magnesium sulfide (P3m1); HSE06@PBE; calculated smallest valence-to-conduction band gap at the same k-point: 4.355 eV
Cs2PdF6 (Fm-3m), +2% uniaxial strain along [111], other dimensions held; HSE06@PBE; calculated smallest valence-to-conduction band gap at the same k-point: 4.594 eV
rhombohedral perovskite cesium germanium triiodide; HSE06@PBE; calculated smallest valence-to-conduction band gap at the same k-point: 1.050 eV [measured: band gap 1.53 eV]
SnPbSSe (R3m); DFT-PBE (remark: doubtful: the gap is so narrow that the bands may be crossed or inverted); calculated smallest valence-to-conduction band gap at the same k-point: 0.069 eV
bismuth telluride (R-3m); PBE+D3(BJ); calculated smallest valence-to-conduction band gap at the same k-point: 0.254 eV [measured: smallest direct gap 0.18 eV]
w-boron nitride (P6_3mc), -1.5% biaxial strain in the (0001) plane; GFN1-xTB (tight binding); calculated smallest valence-to-conduction band gap at the same k-point: 9.383 eV [measured: BN (hexagonal (h-BN), P63/mmc): smallest direct gap 6.4 eV (film, 300 K, photocurrent spectroscopy)]
famatinite Ga3AlAs4, +0.5% biaxial strain in the (100) plane; GLLB-SC; calculated smallest valence-to-conduction band gap at the same k-point: 1.437 eV [measured: Ga0.75Al0.25As (alloy, F-43m): band gap 1.81 eV (film, 300 K, direct, reflectivity)]
Ge2Sb2Se5 (P-3m1); DFT-HSE06; calculated smallest valence-to-conduction band gap at the same k-point: 0.402 eV